jadeite (NaAlSi2O6) in #15 by revPBE (remark: doubtful: it includes the strain energy of another functional's geometry) -> formation enthalpy -2.59 eV/atom [measured: formation enthalpy = -3030 kJ/mol (powder, 298.15 K, evaluated HF and molten-salt solution calorimetry)]
ordered W0.5Mo0.5O2 in #8, two-dimensional structure, 2-layer by LDA -> electron affinity 5.76 eV
zinc metasilicate (ZnSiO3) in #12, (100) face, slab thickness = 11.8 Å by PBEsol+D3(BJ) (remark: doubtful: it includes the strain energy of another functional's geometry) -> surface formation energy 2.14 J/m²
NbMo2WSe8 in #25 by RPBE (remark: doubtful: it includes the strain energy of another functional's geometry) -> mixing enthalpy with respect to Pmm2 NbMo3Se8 and Pmm2 NbW3Se8 -0.402 meV/atom
Zn2Ge2AsP3 in #5 by r²SCAN -> formation enthalpy -0.27 eV/atom
3C-SiC in F-43m, (110) surface, 7.7 Å film, hydrogen-capped by HSE06@PBE -> calculated direct band gap 3.158 eV [measured: bulk SiC (cubic, F-43m): smallest direct gap = 6.0 eV (300 K)]
wurtzite gallium phosphide, (11-20) face, slab thickness = 3.8 Å by HSE06@PBE -> electron affinity 3.55 eV [measured: GaP (F-43m): electron affinity = 4 eV (300 K)]
ordered Sc0.5Al0.5N in #123, (110) face, slab thickness = 6.4 Å by LDA -> surface formation energy 1.33 J/m²
Mg5ZnO6 in C2/m, (100) surface, 6.3 Å film by vdW-DF2 -> calculated band gap E_g 3.25 eV
monoclinic indium monoselenide, two-dimensional structure, 2-layer by LDA -> ionization potential 5.68 eV
arsenic triselenide (As2Se3) in #14, two-dimensional structure, 2-layer by LDA -> ionization potential 5.30 eV
MgGaAlO4 in Imma, neutral Ga vacancy, 28-atom cell, from the pure elements by PET-OMat-S (machine-learned potential) -> formation enthalpy 8.62 eV